Simulation summary

* cubic MgPt₂Al (space group Fm-3m): r2SCAN meta-GGA calculated bandgap energy 0.0 eV
* orthorhombic AgAuSe (space group Cmcm): DD-r²SCANH with spin-orbit coupling calculated bandgap energy 1.2 eV
* monoclinic Ba₂Ca₂Bi₃ (space group C2/m): r²SCAN+rVV10 calculated bandgap energy 0.7 eV
* orthorhombic Pd₆Al₅ (space group Immm): r2SCAN meta-GGA calculated bandgap energy 0.0 eV
* Cd5Te4Se (space group I-4): HSE06 hybrid DFT calculated bandgap energy 1.5 eV [lab value: Cd5Te4Se (alloy, F-43m): band gap = 1.43 eV (photoluminescence)]
* tetragonal GdZrCu₄Si₄ (space group P4/mmm): r2SCAN meta-GGA calculated bandgap energy 0.0 eV
* CuBi2As (space group P4/mmm): r2SCAN meta-GGA calculated bandgap energy 0.0 eV
* hexagonal KCa(CO₃)F (space group P-6m2): HSE06 hybrid DFT calculated bandgap energy 6.2 eV
* beta-GaO(OH) (space group Pmn2₁): HSE06+D3 calculated bandgap energy 5.4 eV [lab value: GaO(OH) (Pnma): band gap = 4.9 eV (nanostructure, UV-vis absorption)]
* rhombohedral Hf₄TiC₅ (space group R-3m): r2SCAN meta-GGA calculated bandgap energy 0.0 eV
* layered perovskite Sr2MoO4 (space group I4/mmm): r2SCAN meta-GGA calculated bandgap energy 0.0 eV [lab value: band gap = 0 eV (a metal, no gap)]
* monoclinic Cu₂ZnSiTe₂S₂ (space group C2): an optimally tuned hybrid with spin-orbit coupling calculated bandgap energy 1.8 eV
* monoclinic Pb₂HgO₂I₂ (space group C2/m): HSE06 hybrid DFT calculated bandgap energy 2.6 eV
* triclinic KNaS₂O₇ (space group P-1): r2SCAN meta-GGA calculated bandgap energy 6.3 eV
* Ca16Zr15MoO48 (space group P-1): r²SCAN0 calculated bandgap energy 3.1 eV
* NdNiGe (space group Pnma): r2SCAN meta-GGA (remark: 4f levels left out) calculated bandgap energy 0.0 eV
* rhombohedral Zn₄Se₃S (space group R3m): HSE06 hybrid DFT calculated bandgap energy 2.4 eV
* NbCd7Sn8Sb8As8 (space group P1): r²SCAN+rVV10 calculated bandgap energy 0.0 eV
* tetragonal Ga₂SiS (space group I-42d): DD-r²SCANH with spin-orbit coupling calculated bandgap energy 2.2 eV
* tetragonal Zr₄NbTe₄ (space group I4/m): r2SCAN meta-GGA calculated bandgap energy 0.0 eV
* Ca5Pb2MgBr16 (space group Cm): HSEsol calculated bandgap energy 4.7 eV
* triclinic Lu₁₆Cu₁₅CrO₄₈ (space group P1): r²SCAN+U calculated bandgap energy 0.3 eV
* Cs2MoS4 (space group Pnma): HSE06 hybrid DFT calculated bandgap energy 2.6 eV
* ZnGaPS (space group R3m): HSE06+D3 calculated bandgap energy 2.8 eV
* tetragonal Mg₂CdZnS₄ (space group I-42m): DD-RSH-CAM with spin-orbit coupling calculated bandgap energy 4.3 eV
* tetragonal AgBS₂ (space group I-42d), non-spin-polarized: r2SCAN meta-GGA calculated bandgap energy 2.4 eV
* Y16Al15CrO48 (space group P-1): r²SCAN0 calculated bandgap energy 7.3 eV
* Ag2InGaTe4 (space group I-4): r²SCANh calculated bandgap energy 1.2 eV [lab value: AgGa0.5In0.5Te2 (alloy, I-42d): band gap = 1.14 eV (film, optical absorption)]
* rhombohedral HfAl₈C₇ (space group R-3m): HSE06 hybrid DFT calculated bandgap energy 0.6 eV
* ZrAsSe (space group Immm): r²SCANh calculated bandgap energy 0.0 eV
* monoclinic SrTmF₅ (space group C2/c): HSE06 hybrid DFT (remark: 4f levels left out) calculated bandgap energy 9.6 eV
* orthorhombic Y₃AlSe₆ (space group Cmc2₁): TASK calculated bandgap energy 3.0 eV